Computed values

Compound  Space group  System  Method  Remark  Result  lab value
MnCoB8  P2/m  -  DFT-PBE  -  formation energy per atom -0.17 eV per atom  -
MgScGe₂  Amm2  (001) biaxial strain, ε = +0.8%  DFT-PBEsol  -  cell volume per atom 19.1 A^3/atom  -
KLaZr2O6  Pmm2  -  optB86b-vdW  doubtful  directional harmonic mean hole mass ⟨1/mh*⟩⁻¹ 2.086 m_e  -
MgMnSiO₄  Pnma  -  PBE+U  -  highest spin moment of any atom 4.640 Bohr magnetons  -
B2 TiRh  Pm-3m  -  DFT-PBEsol  without LO-TO splitting  highest Γ-point phonon frequency 194 cm^-1  -
ZrTiSi4  Amm2  +2% biaxial strain in the (001) plane  DFT (r2SCAN)  -  calculated energy gap 0.00 eV  -
Ti₃Mo₃Al₂C₄  P3m1  P = 7.5 GPa  DFT (r2SCAN)  -  D(E) averaged from about 0.4 eV below to about 0.4 eV above EF 0.388 states/eV per atom  -
KLaHfTiO₆  F-43m  -  DFT (r2SCAN)  doubtful  directional harmonic mean hole mass ⟨1/mh*⟩⁻¹ 1.310 m_e  -
LiCa2LaTi4O12  I4/mmm  -  SevenNet-l3i5 (machine-learned potential)  -  min. optical phonon freq. at Γ (imag. as negative) -186.2 cm^-1  -
IrCoCu₂Al₄  Cmm2  under uniaxial strain of +2.25% in the [010] direction  DFT-PBE  -  cell volume per atom 13.3 A^3/atom  -
wurtzite InSb  P63mc  +1.6% uniaxial strain along [1-100]  PET-OMat-S (machine-learned potential)  -  strain energy per atom 1.527 meV atom⁻¹; uniaxial stress σ (positive in tension) 0.838 GPa  -
InGaAsSb  R3m  (0001) biaxial strain, ε = -1%  PET-OMat-S (machine-learned potential)  -  cell volume per atom 29.8 A^3/atom  -
ScVZn2  P4/mmm  spins alternating (001) planes  DFT (LDA)  doubtful: it includes the strain energy of another functional's geometry  energy relative to the ferromagnetically initialized configuration -7.32 meV per V atom  -
PbBi  Fm-3m  -  WC  without LO-TO splitting  highest Γ-point phonon frequency 74 cm^-1  -
Nb3WC2  Cm  -0.5% uniaxial strain along [001]  DFT (r2SCAN)  -  unit-cell edge length a 11.14 Å; lattice parameter b 3.116 Å; unit-cell edge length c 5.367 Å; ρ 9.902 g/cm3; average nearest-neighbor distance 2.158 Å; shortest C–X distance (X in the first shell) 2.139 Å  -
monoclinic HfO₂  P2₁/c  -  DFT-PBE  -  formation energy per atom -3.62 eV per atom  formation enthalpy -1145 kJ/mol (monoclinic)
Li₆CSe  P-6m2  P = 9 GPa  r2SCAN+D3(BJ)  -  D(E) averaged from about 0.2 eV below to about 0.2 eV above EF 0.091 states/eV per atom  -
SiGe  C2/c  -  DFT-PBEsol  -  cell volume per atom 19.3 A^3/atom  -
CuBr  Pa-3  -  GFN1-xTB (tight binding)  -  cell volume per atom 22.3 A^3/atom  CuBr (F-43m): volume 23.03 Å³/atom (diffraction)
PbSiGe₂  P1  P1 chemical order, 58% hetero-pairs  PET-OMat-S (machine-learned potential)  -  VRH shear modulus G 26.43 GPa; polycrystalline Young's modulus (Hill) 67.10 GPa; ω_max(Γ) of the simulation cell 357.4 cm^-1; energy relative to the Cm ordering 18.02 meV atom⁻¹; Voigt-Reuss-Hill Poisson ratio ν_VRH 0.269; polycrystalline longitudinal sound velocity 3.791 km/s  -
InGaSb2  P3m1  +1.5% uniaxial strain along [1-100]  DFT (r2SCAN)  -  calculated energy gap 0.00 eV  unstrained Ga0.5In0.5Sb (alloy, F-43m): band gap 0.43 eV
Nb₂Re₂S₃Se₅  P3m1  -  PBE+D3(BJ)  -  ρ 7.508 g/cm3; average nearest-neighbor distance 2.487 Å; unit-cell edge length a 3.317 Å; unit-cell edge length c 24.36 Å; mean distance between the rhenium site and the 6 closest atoms 2.467 Å  -
HfGeSi  Fdd2  -  r2SCAN+SOC  -  D(E) averaged from about 0.2 eV below to about 0.2 eV above EF 0.284 states/eV per atom  -
GeSnC2  P-6m2  -  DFT (LDA)  -  calculated minimum direct band gap 1.541 eV  -
GeSi₉C₄  Cm  +1.5% (100) biaxial strain, out-of-plane dimension fixed  DFT-PBEsol  -  D(E) averaged from about 0.4 eV below to about 0.4 eV above EF 0.134 states/eV per atom; strain energy per atom 6.343 meV atom⁻¹; average in-plane normal stress (+ tensile, − compressive) 4.704 GPa  -
YRh₂Ge₂  I4/mmm  -  DFT (LDA)  -  calculated energy gap 0.00 eV  -
SnSi₃  P3m1  in the unit cell of GeSi₃  PET-OMAD-S (machine-learned potential)  without LO-TO splitting  highest Γ-point phonon frequency 521 cm^-1  -
Nb6AsP5  Cm  +1% uniaxial strain along [001]  DFT-PBE  -  maximum first-shell bond length around arsenic 2.619 Å; mean strain normal to the load axis -0.332 %  -
Mo₂VN₃  Cmc2₁  -  MACE-MPA-0 (machine-learned potential)  -  min. optical phonon freq. at Γ (imag. as negative) 106.6 cm^-1  -
Sn  Fm-3m  -  r2SCAN+SOC  -  D(E) averaged from about 0.4 eV below to about 0.4 eV above EF 0.511 states/eV per atom  -
InAlSb₂  P-4m2  under uniaxial strain of +2.4% in the [001] direction  PBE+D4  without LO-TO splitting  highest Γ-point phonon frequency 312 cm^-1  -
InAlP₂  Pmn2₁  -  DFT-PBE  -  calculated energy gap 1.53 eV  Al0.5In0.5P (alloy, F-43m): smallest direct gap 2.69 eV (film, 5 K)